DFT results

Measurements on Na3PS4 (P-421c) find a band gap of 4.05 eV (powder, UV-vis diffuse reflectance). We ran HSE on cubic sodium thiophosphate and found that its calculated band-gap energy is 3.46 eV.
We ran G0W0 with spin-orbit coupling on Ba2SrI6 (P-62m) and found that its calculated band-gap energy is 4.44 eV.
When Rb2K7Cl9 (Amm2) is calculated with r2SCAN+rVV10, the calculated band-gap energy is 4.71 eV.
When HgCr2O7 (R-3c) is calculated with r2SCAN+U, the calculated band-gap energy is 2.25 eV.
When RhVO4 (Pmmn) is calculated with HSE, the calculated band-gap energy is 0.97 eV.
We ran HSE on Tl2ZnF4 (I4/mmm) and found that its calculated band-gap energy is 4.79 eV.
When Ca3La2O6 (C2/m) is calculated with HSE, the calculated band-gap energy is 5.14 eV.
When KSiN2H (Cmce) is calculated with HSE, the calculated band-gap energy is 4.06 eV.